First-principles data

[DFT-r2SCAN] corundum-type diindium trioxide: heat of formation = -1.83 eV atom⁻¹; vs expt.: formation enthalpy -925.92 kJ/mol (α, 298 K)
[DFT-r2SCAN] Hf2Mn12P7 (P-6): heat of formation = -0.70 eV atom⁻¹
[DFT-HSE06] monoclinic Na3Mg2SbS6 (C2/m): heat of formation = -1.11 eV atom⁻¹
[DFT-r2SCAN] cubic Fe7Co24As (Pm-3m): heat of formation = 0.01 eV atom⁻¹
[DFT-r2SCAN] triclinic Ti32BN40 (P1), non-spin-polarized: heat of formation = -1.72 eV atom⁻¹
[DFT-r2SCAN] BaGe7N10 (Pc): heat of formation = -0.29 eV atom⁻¹
[DFT-PBEsol] orthorhombic Y3CuO (Cmcm): heat of formation = -1.31 eV atom⁻¹
[DFT-r2SCAN] orthorhombic W3Mn3B4 (Amm2): heat of formation = -0.40 eV atom⁻¹
[r2SCAN+rVV10] monoclinic CsAg2BiS3 (P21/c): heat of formation = -0.59 eV atom⁻¹
[DFT-r2SCAN] Ta6Co16Si7 G phase: heat of formation = -0.48 eV atom⁻¹
[r2SCAN+U] orthorhombic MgV2O5 (Cmcm): heat of formation = -2.63 eV atom⁻¹
[DFT-r2SCAN] monoclinic Ca2Mn3O8 (C2/m): heat of formation = -2.52 eV atom⁻¹
[DFT-r2SCAN] MnFe2Ge3 (Cmmm): heat of formation = -0.04 eV atom⁻¹
[HSEsol] cubic Pb15MgTe16 (Im-3m): heat of formation = -0.47 eV atom⁻¹
[DFT-r2SCAN] Ca24Ru5WO36 (P-1): heat of formation = -2.73 eV atom⁻¹
[DFT-r2SCAN] CoPtO2 (R-3m): heat of formation = -1.08 eV atom⁻¹
[r2SCAN+rVV10] monoclinic dithiobiurea (C2/c): heat of formation = -0.13 eV atom⁻¹
[DFT-r2SCAN] monoclinic Mg2RuSi2 (C2/m): heat of formation = -0.37 eV atom⁻¹
[DFT-HSE06] rhombohedral Hg2NiTeO6 (R-3): heat of formation = -0.77 eV atom⁻¹
[r2SCANh] monoclinic Ba3GeCl2 (C2/m): heat of formation = -1.80 eV atom⁻¹
[r2SCAN+rVV10] Rb2InGe4As7 (Cm): heat of formation = -0.26 eV atom⁻¹
[DFT-r2SCAN] hexagonal LuAgGe (P-62m): heat of formation = -0.64 eV atom⁻¹
[r2SCANh] monoclinic Lu15YO16Se8 (Cm): heat of formation = -3.39 eV atom⁻¹
[DFT-r2SCAN] orthorhombic Sr2Ni9Ga (Cmmm): heat of formation = -0.07 eV atom⁻¹
[DFT-r2SCAN] monoclinic Bi3(Se2O5)(SeO3)3F (P21): heat of formation = -1.10 eV atom⁻¹
[r2SCAN+rVV10] InGaBi2 (P4/nmm): heat of formation = 0.04 eV atom⁻¹
[DFT-r2SCAN] ZnTa2O6 (P42/mnm): heat of formation = -2.79 eV atom⁻¹
[DFT-r2SCAN] orthorhombic Ag2ZnIn2S5 (C2221): heat of formation = -0.64 eV atom⁻¹
[DFT-r2SCAN] CaCu5-type SrPt5: heat of formation = -0.60 eV atom⁻¹
[DFT-r2SCAN] cubic Ti8C7N (Fm-3m): heat of formation = -1.12 eV atom⁻¹
[HSE06+D3] hexagonal tungsten(IV) selenide (P63/mmc): heat of formation = -0.64 eV atom⁻¹; vs expt.: formation enthalpy -190 kJ/mol (at 298 K)
[DFT-r2SCAN] rhombohedral Li3Au2In3 (R3m): heat of formation = -0.45 eV atom⁻¹